DFT results

| formula | space group | system | method | remark | result | observed |
|---|---|---|---|---|---|---|
| Ta2O5 | Cmmm | under uniaxial strain of +1.5% in the [100] direction | r²SCAN | - | calculated E_g (direct) 3.182 eV | unstrained Ta2O5 (Amm2): band gap = 4.0 eV (powder, diffuse reflectance) |
| MgZn2In2O6 | R3m | (0001) plane strained biaxially by +2.4% | GGA-PBEsol | - | atomic volume 13.1 Å³/atom | - |
| Na6CSe | Pmmm | - | WC | without LO-TO splitting | highest optical phonon frequency at Γ 315 cm⁻¹ | - |
| KAg2PS4 | I-42m | (100) plane strained biaxially by +2% | GGA-PBE | - | electron effective mass m* 0.24 m₀ | - |
| γ-Si3N4 | - | pressure: 15 GPa | GGA-PBEsol | - | atomic volume 7.9 Å³/atom | Si3N4 (P63/m) at ambient pressure: volume = 10.39 Å³/atom (150 K, diffraction) |
| Fe3Co2Ni7 | Pmmm | - | EAM (force field) | - | Voigt–Reuss–Hill shear modulus 65.72 GPa; Hill Young's modulus E_H 173.4 GPa | - |
| VSnS4 | Cmmm | pressure: 1.5 GPa | GGA-PBEsol | - | cell length a 7.983 Å; b 8.011 Å; c-axis length 3.721 Å; calculated density 4.158 g/cm3; mean nearest-neighbour distance 2.361 Å; shortest Sn–neighbor distance in the first coordination shell 2.509 Å | - |
| HfZrV2S8 | P2/m | spins ferromagnetic | r2SCAN+rVV10 | - | D(E) averaged from about 0.4 eV below to about 0.4 eV above E_F 0.395 states/eV per atom; spin polarization ratio near the Fermi energy 85.06 %; largest local magnetic moment (spin contribution) 1.245 μB | - |
| In2SbCl | Pmn21 | - | GGA-PBEsol | - | first-shell In bond distance (max.) 3.206 Å | - |
| V2RuCoGe2 | Pmn21 | - | r²SCAN | - | atomic volume 13.5 Å³/atom | - |
| body-centered cubic Mo | - | (001) plane strained biaxially by +1.6% | PET-OMAD-S (machine-learned potential) | - | ΔE vs. the undeformed cell 10.91 meV atom⁻¹; mean in-plane stress (negative in compression) 7.005 GPa | - |
| InGa3Se3S | P3m1 | (0001) plane strained biaxially by +1% | rev-vdW-DF2 | - | atomic volume 25.6 Å³/atom | - |
| Al4Se3S | P3m1 | - | LDA | - | hole eff. mass (directional harmonic avg.) 0.431 m₀ | - |
| In5Ga3Se8 | C2 | - | GGA-PBEsol | - | mean first-shell distance ⟨R⟩ for the Se site 2.713 Å | - |
| Li4TiCO6 | C2 | (001) plane strained biaxially by -3% | r²SCAN | - | ΔE vs. the undeformed cell 7.716 meV atom⁻¹; mean in-plane stress (negative in compression) -4.198 GPa | - |
| Sc2TaNbRu4Si4 | Pm | [001]–[100] shear strain: +1.12% | SCAN | - | D(E) averaged from about 0.4 eV below to about 0.4 eV above E_F 0.473 states/eV per atom | - |
| RbAgO | I4/mmm | I-4 symmetry prior to optimization | PET-MAD-S 1.6 (machine-learned potential) | - | energy relative to the I4/mmm phase -1.12 meV atom⁻¹ | - |
| Na6Te5O | P31m | - | PBE+D3(BJ) | doubtful | D(E) averaged from about 0.4 eV below to about 0.4 eV above E_F 0.328 states/eV per atom | - |
| Ba2TaRuO6 | P4/mmm | under uniaxial strain of -3% in the [100] direction | rev-vdW-DF2 | - | magnetization M 0.00 Bohr magnetons per atom | - |
| PbGe4S5 | I4/mmm | - | vdW-DF-C09 | - | atomic volume 21.4 Å³/atom | - |
| Hf3SiNb2N6 | P-3m1 | - | WC | - | atomic volume 10.7 Å³/atom | - |
| Ge2Sb2Se2Te3 | Cm | (100) plane strained biaxially by +1.5% | r²SCAN | doubtful: the gap is so narrow that the bands may be crossed or inverted | calculated band-gap energy 0.11 eV | - |
| LiSbS2 | P4/mmm | - | PET-MAD-S 1.6 (machine-learned potential) | - | energy relative to the R3m phase -68.57 meV atom⁻¹ | - |
| Cu2InGaSe4 | I-4 | (001) plane strained biaxially by -3% | CHGNet 0.3.0 (machine-learned potential) | - | ΔE vs. the undeformed cell 2.937 meV atom⁻¹; mean in-plane stress (negative in compression) -0.635 GPa | - |
| CoGe2 | Cmce | (001) plane strained biaxially by +0.5% | GGA-PBEsol | - | atomic volume 14.1 Å³/atom | - |
| Fe4RhCo3 | P4/mmm | (001)-plane biaxial strain: -3.6%, cell clamped out of plane | LDA | - | D(E) averaged from about 0.2 eV below to about 0.2 eV above E_F 1.157 states/eV per atom; spin polarization ratio near the Fermi energy -52.85 %; largest local magnetic moment (spin contribution) 2.554 μB | - |
| Cs2CuScCl6 | P-3m1 | -1.5% biaxial strain in the (11-20) plane, other dimensions held | GGA-PBEsol | - | electron effective mass m* 1.39 m₀ | - |
| β-CoAl | - | - | GGA-PBEsol | without LO-TO splitting | highest optical phonon frequency at Γ 341 cm⁻¹ | - |
| W2Se3Te | P3m1 | under uniaxial strain of +2.4% in the [1-100] direction | rev-vdW-DF2 | - | average transverse strain -0.430 % | - |
| Ti2CO2 | I-4m2 | pressure: 6 GPa | GGA-PBEsol | - | atomic volume 11.5 Å³/atom | - |
| TiSi2C2Sn | Imm2 | - | r²SCAN | doubtful: it includes the strain energy of another functional's geometry | ΔH_f 0.17 eV/atom | - |
| HfTi2V2N5 | R3m | (0001) plane strained biaxially by -0.8% | SevenNet-l3i5 (machine-learned potential) | - | atomic volume 9.6 Å³/atom | - |